Simulation summary

GeSi5 [R3, #146], Si_{Ge}^0 (site 1 of 2), supercell of 48 atoms
functional: HSE06
calculated widest gap near the Fermi level: 0.937 eV
calculated gap between filled and empty levels: 0.937 eV

ordered AlP0.625Sb0.375 [Amm2, #38]
functional: HSE06
calculated widest gap near the Fermi level: 1.282 eV
calculated gap between filled and empty levels: 1.282 eV

InGa2AlAs4 [I-4], neutral Ga vacancy (site 1 of 2), 32-atom cell
functional: HSE06
calculated widest gap near the Fermi level: 1.102 eV
calculated gap between filled and empty levels: 0.000 eV

Rb2Zn3S4 [Ibam, #72]
functional: HSE06
calculated widest gap near the Fermi level: 3.737 eV
calculated gap between filled and empty levels: 3.737 eV

Cs6Na3Ir3OCl17 [P1, #1]
functional: r²SCAN+D3(BJ)
remark: doubtful
calculated widest gap near the Fermi level: 0.753 eV

Hf3TiS2Se6 [P3m1]
functional: PBE0
calculated widest gap near the Fermi level: 1.476 eV
calculated gap between filled and empty levels: 1.476 eV

BeCdSn2As4 [I-4, #82], Si_{Sn} (site 2 of 2), 1/8 substitution
functional: HSE06
calculated widest gap near the Fermi level: 0.962 eV
calculated gap between filled and empty levels: 0.962 eV

InGaN2 [Cc]
functional: rev-vdW-DF2
calculated widest gap near the Fermi level: 0.505 eV
calculated gap between filled and empty levels: 0.505 eV
observed: In0.5Ga0.5N (alloy, wurtzite, P63mc): band gap = 1.75 eV (film, 295 K, optical absorption)